Ti₂NbSi₂C₅ (P3m1, no. 156) | PBEsol | average volume per atom 12.1 A^3/atom
C₆H₈N₁₀O₁₀ (P1̄, no. 2) | rVV10 | average volume per atom 10.0 A^3/atom; vs lab value: volume 10.11 Å³/atom (173 K, diffraction)
tantalum sulfide Ta₅S₈ (C2/m, no. 12), biaxially strained by +0.8% in the (100) plane | r2SCAN+D3(BJ) | average volume per atom 18.1 A^3/atom
zirconium nitride Zr₃N (P6₃22, no. 182) | MS1 | average volume per atom 18.3 A^3/atom
C₁₈H₁₆N₄O₂ (P1̄, no. 2), P = 4 GPa | HSE06+D3(BJ) | average volume per atom 7.5 A^3/atom; vs lab value: C18H16N4O2 (P-1) at ambient pressure: volume 9.43 Å³/atom (293 K, diffraction)
magnesium scandium oxide Mg₂Sc₆O (Fm3̄m, no. 225), P = 6 GPa | HSE06 | average volume per atom 19.4 A^3/atom
GaAl3N3Sb (P3m1) | r2SCAN+rVV10 | average volume per atom 14.4 A^3/atom
K₂TeBr₆ (I4/m, no. 87) | PET-MAD-S 1.6 (machine-learned potential) | average volume per atom 34.2 A^3/atom; vs lab value: K2TeBr6 (Fm-3m): volume 34.47 Å³/atom (diffraction)
Mg5CrNi2O8 (P4/mmm) | PBEsol | average volume per atom 9.3 A^3/atom
Ti-Fe-Al compound TiFe₃Al₂ (P4/mmm, no. 123), biaxially strained by -3.6% in the (001) plane | EAM (force field) (remark: doubtful: it relaxed to a cell whose proportions differ from the given one's by over 8%) | average volume per atom 14.9 A^3/atom
Ir-Al compound Ir₅Al₇ (P3m1, no. 156) | SevenNet-0 (machine-learned potential) | average volume per atom 14.7 A^3/atom
Ge2Bi2S5 (P-3m1), +1.2% biaxial strain in the (0001) plane | r2SCAN+rVV10 | average volume per atom 23.5 A^3/atom